DFT results

## rock-salt HgTe
OFR2 results
volume per atom: 27.4 Å³/atom
experiment: HgTe (F-43m): volume = 33.50 Å³/atom (diffraction)

## MnRu2As [Fm-3m]
MACE-MPA-0 (machine-learned potential) results
volume per atom: 13.8 Å³/atom

## Sc3Zr [Pmmn]
OFR2 results
volume per atom: 23.8 Å³/atom

## Cd4ZnS4Se [Imm2]
HSE06 results
volume per atom: 24.9 Å³/atom